According to HSE06, trigonal yttrium fluoride (space group P-3c1) has a calculated bandgap of 10.02 eV.
According to r2SCAN, trigonal CsCo₃O₆ (space group P-31m) has a volume of 14.4 Å^3/atom.
According to r²SCAN+rVV10, monoclinic NaSrPO₄ (space group C2/m) has a theoretical density of 3.70 g/cm^3, a decomposition energy (negative if stable) of 48 meV/atom and a cohesive energy of 5.44 eV/atom.
At the r2SCAN level, TmAsS (space group Pnma) shows a formation energy per atom of -1.77 eV/atom.
According to r2SCAN, Si: the Si(001) surface with 1 As, 2 B and 2 H added, structure 3eef50 has an energy relative to the starting structure of -4.36 eV.
At the r2SCAN level, tetragonal MgSb₂O₄ (space group P4₂/mbc) shows a theoretical density of 5.11 g/cm^3, a decomposition energy (negative if stable) of -53 meV/atom and a cohesive energy of 4.51 eV/atom. As measured, it has a density of 5.09 g/cm³.
At the PBE level, the (0001) surface of Pa3O4N2Br (space group R-3m) (another cut) (remark: may be polar) shows a surface energy of 0.69 J/m².
According to r²SCAN, BAs-based alloy (BP fraction: 35%, dopant: Be, doping level: 10^20.4/cm³, growth temp.: 725 °C, anion share: 0.6) has a thermal ionisation energy of the acceptor of 0.0556 eV.
At the r2SCAN level, a rocksaline MgWN₂(0001) slab (alternative slab cut) (remark: may be polar) shows a surface energy of 3.72 J/m².
At the optB86b-vdW level, rhombohedral bismuth triiodide shows a formation energy per atom of -0.45 eV/atom. Experiment gives it a formation enthalpy of -150 kJ/mol (at 298 K).
At the HSE06, as a correction to r²SCAN+rVV10 level, a monoclinic Pb₃(BO₃)₂(001) slab (space group C2/m) shows an ionization energy I from DFT-HSE06 of 5.68 eV and a HSE06 electron affinity of 1.95 eV.
According to r2SCAN, HfO2: monoclinic HfO2 with 2 C and 1 N added, and 1 O removed, in charge state +1, structure 098eb8 has an energy relative to the starting structure of -2.43 eV.
According to r2SCAN, cubic stannous fluoride (space group Fm-3m) has a volume of 16.5 Å^3/atom. As measured, SnF2 (P212121) has a volume of 18.11 Å³/atom (diffraction).
According to PBE, a hexagonal LaNiAs(0001) slab (space group P-6m2) (spin-paired calculation) has an E_vac − E_F of 1.99 eV.
According to PBE, rhombohedral CsTi₂SeS₃ (space group R-3m) has a theoretical density of 3.74 g/cm^3, a decomposition energy (negative if stable) of 5 meV/atom, a cohesive energy of 4.69 eV/atom and a density of states at the Fermi level of 0.51 per eV per atom.
At the r2SCAN level, rhombohedral Ag₁₁Sb (space group R-3m) shows a magnetization M of 0.00 Bohr magnetons per atom.
At the r2SCAN level, an orthorhombic RaNi₁₂B₆(110) slab (space group Cmcm) (alternative slab cut, spin polarization off) shows a surface energy of 1.79 J/m².
At the r²SCAN+rVV10 level, tetragonal HfOSe (space group P4/nmm) shows a magnetization M of 0.00 Bohr magnetons per atom.
According to HSE06, Si(111) with mixed H/I/OCH₃ termination (1/3 ML each) under −1.5% strain has an ionization potential (IP) of 4.81 eV and an electron affinity χ_s of 3.82 eV.
According to r2SCAN, K2CdP2O7 (space group C2) has a theoretical density of 3.33 g/cm^3, a decomposition energy (negative if stable) of 39 meV/atom and a cohesive energy of 4.75 eV/atom.
According to PBE, OsAl (space group Pm-3m) has a theoretical density of 13.12 g/cm^3, a decomposition energy (negative if stable) of 37 meV/atom, a cohesive energy of 6.29 eV/atom and a density of states at the Fermi level of 0.67 per eV per atom. When it is measured, the density is 13.288 g/cm³ (X-ray).
At the PBEsol level, L10 PdCd shows a formation energy per atom of -0.43 eV/atom.
At the r2SCAN level, hexagonal La₂SmAl₆ (space group P6/mmm) shows a theoretical density of 4.61 g/cm^3, a decomposition energy (negative if stable) of 33 meV/atom and a density of states at the Fermi level of 0.40 per eV per atom.
According to r2SCAN, cubic rhenium trioxide (space group Pm-3m) has a theoretical density of 7.40 g/cm^3, a cohesive energy of 5.78 eV/atom and a density of states at the Fermi level of 0.21 per eV per atom. In experiments on it, the density is 7.424 g/cm³ (cubic, 293 K, X-ray density).
According to HSE06 defect energies with PBEsol corrections in mass action, 4H-SiC:Al ([Al] = 10^18.6 cm⁻³, growth temperature 1800 °C, anion share 0.8) has a log₁₀(p/cm⁻³) of 17.49, a compensating charge density (log10 of the value in cm⁻³) of 13.61, a log10 dopant solubility [cm^-3] of 19.77 and a dopant supersaturation of -0.897 eV.
At the r2SCAN level, LaCuBeAs2 (space group P3m1) shows a theoretical density of 6.06 g/cm^3, a cohesive energy of 4.25 eV/atom and a density of states at the Fermi level of 0.034 per eV per atom.
At the r2SCAN level, BaTiGe3O9 (space group P-6c2) shows a formation energy per atom of -2.40 eV/atom.
At the r2SCAN level, monoclinic CaZnP₂O₇ (space group C2) shows a formation energy per atom of -2.57 eV/atom.
According to r2SCAN, Pt13Cu2Zn5 (space group P2/m) has a formation energy per atom of -0.38 eV/atom.
According to r2SCAN, cubic CaMgS₂ (space group Fd-3m) has a magnetization M of 0.00 Bohr magnetons per atom.
According to r2SCAN, monoclinic KCuNb₂O₆ (space group C2/m) (spin-paired calculation) has a formation energy per atom of -2.44 eV/atom.
According to r2SCAN, a tetragonal LaPdGe(001) slab (space group P4/nmm) has a surface energy of 0.52 J/m².